First-principles data

| Compound | Symmetry | System | Functional | Result | measured |
|---|---|---|---|---|---|
| Cu3ZnBeO5 | Pmna, no. 53 | - | r2SCAN+U | calculated density 5.65 g/cm^3; energy relative to the most stable decomposition products 36 meV atom⁻¹ | - |
| CuMgNiO3 | Cm | - | r2SCAN+U | total magnetic moment per atom 0.17 μ_B/atom | - |
| In2Ge3Sb2 | Imm2, no. 44 | - | r2SCAN+rVV10 | mean atomic volume 29.3 A^3/atom | - |
| Li2O | P63/mmc | (10-10) surface | r2SCAN | ionization potential 3.67 eV | - |
| MnP | P6_3/mmc, no. 194 | - | r2SCAN | calculated density 5.06 g/cm^3; atomization energy per atom 3.86 eV atom⁻¹; D(EF) 0.524 per eV per atom | MnP (Pnma): density 5.71 g/cm³ |
| Co3NiPt4 | P4/mmm, no. 123 | (100) surface plane | r2SCAN | surface formation energy 2.16 J/m² | - |
| Sb4Te3 | R-3m | - | r2SCAN+rVV10 | total magnetic moment per atom 0.00 μ_B/atom | - |
| K2Na2Ba3SrIr12Ge12 | P4mm | - | r2SCAN | heat of formation -0.57 eV atom⁻¹ | - |
| ZrTi2O2 | Cmmm, no. 65 | - | r2SCAN | mean atomic volume 12.2 A^3/atom | - |
| NaCrTiO4 | Pnma, no. 62 | - | r2SCAN+U | spin-spiral energy gain over the lowest collinear state 0.5 meV per magnetic atom; spin-spiral rotation angle per unit length 318 ° per nm; real-space periodicity of the spiral magnetic order 11 Å; angle away from parallel or antiparallel alignment for the spiral's nearest rotating spins 86 degrees | - |
| MgGeO3 | Cc | - | DD-RSH-CAM with spin-orbit coupling | calculated E_gap 7.62 eV | MgGeO3 (Pbca): optical gap 5.68 eV (polycrystal, 295 K, diffuse reflectance) |
| Al2Se3 | R3m | - | r2SCAN+rVV10 | heat of formation -0.97 eV atom⁻¹ | Al2Se3 (hexagonal): formation enthalpy -567 kJ/mol (298.15 K) |
| Hf2Mo2N | P4/mmm | - | r2SCAN | total magnetic moment per atom 0.00 μ_B/atom | - |
| Sr3Au2O4 | P2_1/c, no. 14 | - | r2SCAN | mean atomic volume 18.3 A^3/atom | - |
| MgBe2H6 | C2/c, no. 15 | - | r2SCANh | H2 removal energy averaged over the entire H2 content 0.47 eV per molecule; maximum mass loss as H2 12.50 % | - |
| HgMoSe2 | P-6m2 | - | r2SCAN+rVV10 | heat of formation -0.52 eV atom⁻¹ | - |